DFT results

- NbV2 in Fd-3m: r2SCAN+rVV10 average volume per atom 15 Å³/atom
- beta-lead tellurite: r²SCAN average volume per atom 17 Å³/atom [observed: PbTeO3 (C2/c): volume = 17.46 Å³/atom (295 K, diffraction)]